First-principles data

When Co4N (Pm-3m) is measured, the ordered moment is 1.43 μB (film, for Co, 300 K, XMCD). We ran r2SCAN meta-GGA on tetracobalt nitride in Pm-3m (+2.25% biaxial strain in (001), no Poisson relaxation) and found that its density of states within about 0.2 eV of the Fermi energy is 0.988 states/eV per atom, its spin polarization near the Fermi level is -81.33 %, its maximum site-projected spin moment is 2.106 μB, its strain energy is 15.98 meV atom⁻¹ and its direction-averaged in-plane stress σ_ip (positive for tension) is 10.72 GPa.